Calculated properties

We ran SevenNet-l3i5 (machine-learned potential) on NaBa2Sr2B3N6 [#69] and found that its lowest optical phonon at the zone centre (negative if imaginary) is 40.97 cm⁻¹.

We ran TPSS on PbSnSe2 [#38] (remark: doubtful: it includes the strain energy of another functional's geometry) and found that its energy of formation is -0.53 eV per atom.

We ran DFT-HSE06 on Ba3Fe2GeO9 [P-3m1] and found that its spin polarisation near the Fermi level is 28.25 % and its largest spin moment on one atom is 3.744 μB.

We ran DFT-r2SCAN on MnFe7 [#139] and found that its density of states within about 0.2 eV of the Fermi level is 0.389 states/eV per atom, its spin polarisation near the Fermi level is -4.90 % and its largest spin moment on one atom is 2.546 μB.

We ran HSE06+D3 on C2H9N4O4As [#9] (on the lattice of C2H9N4O4P) (remark: doubtful) and found that its mean electron mass is 2.39 electron masses.

We ran SevenNet-0+D3(BJ) (machine-learned potential) on Li2PtH6 [#225] and found that its volume is 7.7 Å³ per atom.

When HfTi2N [#65] is calculated with DFT-PBEsol, the bulk modulus is 157 GPa.

When C10Cl8 [#14] is calculated with DD-r²SCANH, the computed band gap is 4.18 eV.

When CTe2 [#164] is calculated with SCAN+rVV10, the volume is 20.8 Å³ per atom.

We ran DFT-r2SCAN on In2Ge2O7 [Fd-3m] (+1.5% biaxial strain in the (111) plane) and found that its volume is 10.7 Å³ per atom. Measurements on unstrained In2Ge2O7 (C2/m) find a volume of 12.54 Å³/atom (diffraction).

We ran PET-MAD-S 1.6 (machine-learned potential) on kesterite Ag2ZnSiS4 and found that its energy of formation is -0.64 eV per atom.

When TiMnTe4 [P-3m1] (+3% biaxial strain in the (0001) plane, other dimensions held) is calculated with PBEsol+DMFT, the largest lasting moment of a d shell in the paramagnet is 3.089 μB and the largest instantaneous moment of a d shell is 3.321 μB.

We ran HSE06+D3 on beta-GaSe [#194] (+1% uniaxial strain along [0001]) and found that its lattice constant a is 3.758 Å, its lattice constant c is 16.55 Å, its density is 4.880 g/cm³, its mean distance to the nearest neighbour is 2.454 Å, its shortest distance from Ga to its first shell of neighbours is 2.451 Å and its longest distance from Ga to its first shell of neighbours is 2.458 Å. Experiment gives unstrained GaSe (P63/mmc) a = 3.749, c = 15.907 Å. Experiment gives unstrained GaSe (hexagonal, P63/mmc) a density of 5.03 g/cm³.

When SnGe3C6 [I-4m2] is calculated with DFT-PBEsol, the density of states within about 0.2 eV of the Fermi level is 0.087 states/eV per atom.

When ordered ZrIrSi0.75Ge0.25 [#6] is calculated with HISS (remark: doubtful: the cells may be in different spin or electronic states, so their differences needn't come from the stated change), the density of states within about 0.4 eV of the Fermi level is 0.371 states/eV per atom.

We ran DFT-r2SCAN on CeCoAs2 [#129] (on the lattice of CePdAs2) and found that its net moment is 0.38 μB per atom.